hexagonal strontia [P63/mmc]
functional: PBEsol+D3(BJ)
volume: 16.1 Å³ per atom
experimental value: SrO (Fm-3m): volume 17.18 Å³/atom (diffraction)

beta-trisilicon tetranitride, (0001) in-plane biaxial strain of +0.5%
functional: PBEsol
remark: without LO-TO splitting
top optical phonon: 1032 cm⁻¹
experimental value: unstrained Si3N4 (beta, P63/m): highest zone-centre phonon 1045 cm⁻¹ (ceramic, 300 K, micro-Raman)

cubic AgLiZn2 [Fm-3m]
functional: r²SCAN
density: 6.928 g/cm³
mean distance to the nearest neighbour: 2.674 Å
lattice constant a: 6.175 Å
mean distance from the Li site to its 8 nearest neighbours: 2.674 Å

tetragonal AgCuY2 [P4/mmm]
functional: r²SCAN
energy of formation: -0.27 eV per atom

monoclinic Ag4AuSn [C2]
functional: HSE06
calculated band gap: 0.00 eV

rhombohedral CaClNaS [R3m]
functional: RPA@r2SCAN
energy of formation: -2.18 eV per atom

orthorhombic copper(II) metasilicate [Pmma], (001) in-plane biaxial strain of -1%
functional: LDA
remark: not the ground state
largest spin moment on one atom: 0.638 μB

tetragonal CsKTe [P42/mmc]
functional: SG4
lowest optical phonon at the zone centre (negative if imaginary): 39.43 cm⁻¹
mean electronic relative permittivity: 3.582
long-wavelength refractive index (mean over directions): 1.893

trigonal MgO6SnTe [P312]
functional: PBEsol
shear modulus (Hill average): 59.15 GPa
Young's modulus (Hill average): 151.8 GPa
elastic constant C11: 266.0 GPa
elastic constant C12: 121.7 GPa
elastic constant C13: 56.03 GPa

orthorhombic Al2AsSb [Pmn21]
functional: PBEsol
hole mass (harmonic mean over directions): 0.225 m_e
shear modulus (Hill average): 31.93 GPa
Young's modulus (Hill average): 81.61 GPa
Poisson's ratio (Hill average): 0.278
Vickers hardness (empirical estimate): 4.821 GPa

monoclinic GeHf4Si3 [Pm]
functional: SCAN
remark: doubtful: it includes the strain energy of another functional's geometry
energy of mixing from HfSi and HfGe in the Pnma structure: 5.688 meV/atom

triclinic Br3INb2O2 [P1]
functional: r2SCAN+D3(BJ)
remark: doubtful
hole mass (harmonic mean over directions): 5.563 m_e

CsNaOsO4 [I-4], -0.5% biaxial strain in the (100) plane
functional: r²SCAN
static permittivity: 4.4

Ca2HfOS3 [Immm]
functional: MS1
hole mass (harmonic mean over directions): 0.591 m_e

tetragonal Cu2MnNi [I4/mmm]
functional: vdW-DF-cx
density of states within about 0.2 eV of the Fermi level: 0.460 states/eV per atom
mean Fermi velocity: 4.980 10⁵ m/s
spin polarisation near the Fermi level: -8.82 %
largest spin moment on one atom: 3.462 μB

tetragonal HgPtTi [P4/nmm]
functional: LDA
density of states within about 0.2 eV of the Fermi level: 0.918 states/eV per atom

trigonal IrRhSe6Sr [P312]
functional: r²SCAN
energy of formation: -0.59 eV per atom

SiGe [P-3m1], -1.5% biaxial strain in the (0001) plane
functional: HSE06
lattice constant a: 3.848 Å
lattice constant c: 6.484 Å
density: 4.022 g/cm³
mean distance to the nearest neighbour: 2.374 Å
shortest distance from Ge to its first shell of neighbours: 2.396 Å
longest distance from Ge to its first shell of neighbours: 2.407 Å

tetragonal BrCs2F4OTa [I4mm]
functional: PBEsol
mean electronic relative permittivity: 2.367
long-wavelength refractive index (mean over directions): 1.538
birefringence (extraordinary less ordinary index): 0.019

tetragonal NTaW [P4/nmm]
functional: LDA
volume: 12.0 Å³ per atom

tetragonal iridium monoboride [I41md]
functional: PBEsol
remark: doubtful
Drude plasma energy (in the basal plane): 3.243 eV

rhombohedral Ge4Sn [R3m]
functional: MS1
density of states within about 0.2 eV of the Fermi level: 0.035 states/eV per atom

Ta2GaSi [R3m]
functional: AM05
density of states within about 0.2 eV of the Fermi level: 0.619 states/eV per atom
mean Fermi velocity: 3.826 10⁵ m/s

rhombohedral CdPb3S2Se2 [R3m], +1.2% [11-20]/[1-100] shear strain
functional: HSE06
remark: without LO-TO splitting
top optical phonon: 235 cm⁻¹